Y3WB7 (Cmcm): theory against experiment

Volume: calculated: r2SCAN 11.96 Å³/atom | lab: 11.91 Å³/atom (diffraction)